First-principles data

In experiments on FeSnF6 (R-3), the volume is 14.09 Å³/atom (diffraction). When the iron tin fluoride FeSnF<sub>6</sub> (R-3, rhombohedral) is calculated with PBEsol, the V/N is 14.2 Å3/atom.

We ran LDA on RbInC<sub>2</sub>O<sub>6</sub> (R-3, rhombohedral) and found that its V/N is 13.5 Å3/atom.

When Ba2LaAsO6 (Fm-3m) is calculated with PBEsol, the one-third of the trace of the high-frequency dielectric tensor is 4.571, the orientationally averaged refractive index in the long-wavelength limit is 2.138 and the refractive index difference n<sub>e</sub> − n<sub>o</sub> is 0.000.

When CdHgSeS (Cc, monoclinic) is calculated with Stillinger-Weber (force field), the V/N is 26.4 Å3/atom.

When LaSeO<sub>3</sub>F (P-1, triclinic) is calculated with HSE06, the calculated lowest direct band-gap energy E<sub>dir</sub> is 5.792 eV.

Experimentally, ZnTe (zincblende, F-43m) has a density of 5.6 g/cm³ (300 K). When ZnTe (R-3m) is calculated with r2SCAN+D3(BJ), the crystal density is 5.763 g cm⁻³, the avg. NN distance r<sub>NN</sub> is 2.641 Å, the a-axis lattice constant is 4.276 Å and the mean bond length between the Zn site and its 4 nearest neighbours is 2.677 Å.

When YRhAuAg intermetallic (Pmmm, orthorhombic) is calculated with r2SCAN+SOC, the DOS within ~0.2 eV of E<sub>F</sub> is 0.113 states/eV per atom.

When YTaN<sub>2</sub>O (Pmc2<sub>1</sub>, orthorhombic) is calculated with PBEsol, the min. optical phonon freq. at Γ (imag. as negative) is 88.82 cm⁻¹, the one-third of the trace of the high-frequency dielectric tensor is 8.883 and the orientationally averaged refractive index in the long-wavelength limit is 2.980.

When InAlBAs3 (P3m1) is calculated with LDA, the elastic tensor component C<sub>33</sub> is 189.5 GPa, the elastic tensor component C<sub>44</sub> is 35.41 GPa, the Poisson's ratio (Voigt–Reuss–Hill average) is 0.281, the Vickers hardness predicted by an empirical model is 5.906 GPa, the longitudinal sound velocity v<sub>l</sub> (polycrystalline) is 5.068 km/s and the isotropic aggregate V<sub>S</sub> is 2.798 km/s.

We ran LAK on NaLaRuH6 (F-43m) and found that its m<sub>e</sub>* is 0.80 m₀.

We ran rVV10 on ZrSnSe<sub>2</sub>Te<sub>2</sub> (P2/m, monoclinic) and found that its DOS within ~0.2 eV of E<sub>F</sub> is 0.441 states/eV per atom, its isotropic shear modulus μ (Hill approximation) is 11.08 GPa, its VRH-averaged elastic modulus E is 29.85 GPa and its Poisson's ratio (Voigt–Reuss–Hill average) is 0.346.

We ran r2SCAN on Mg<sub>2</sub>La<sub>3</sub>Ag intermetallic (P4/mmm, tetragonal) and found that its crystal density is 5.268 g cm⁻³, its avg. NN distance r<sub>NN</sub> is 3.366 Å, its a-axis lattice constant is 3.942 Å, its unit-cell edge length c is 11.62 Å and its average La-site bond length (first coordination sphere) is 3.564 Å.

When Mg5ZnS2Se2Te2 (P1) is calculated with r2SCANh (remark: doubtful: it includes the strain energy of another functional's geometry), the formation energy referenced to the Cm phases of Zn<sub>3</sub>SSeTe and Mg<sub>3</sub>SSeTe is 15.00 meV/atom.

When HgCd<sub>3</sub>Se<sub>3</sub>Te (P3m1, trigonal) is calculated with r2SCAN, the ΔH<sub>f</sub> is -0.59 eV per atom.

When Al<sub>2</sub>GeO<sub>5</sub> (Cmcm, orthorhombic) is calculated with PBEsol+U, the m<sub>e</sub>* is 0.43 m₀.

We ran vdW-DF-cx on the silver mercury gallium oxide AgHg<sub>2</sub>GaO<sub>4</sub> (I-42m, tetragonal) (remark: doubtful: it relaxed to a cell whose proportions differ from the given one's by over 8%) and found that its ΔH<sub>f</sub> is -0.85 eV per atom.